In experiments on TiPd2Sn (I4/mmm), the Debye temperature is 237 K (polycrystal, calorimetric, low-temperature specific heat). With DFT (r2SCAN), we obtain for TiPd2Sn (#139) a Debye characteristic temperature from elastic data of 226.3 K.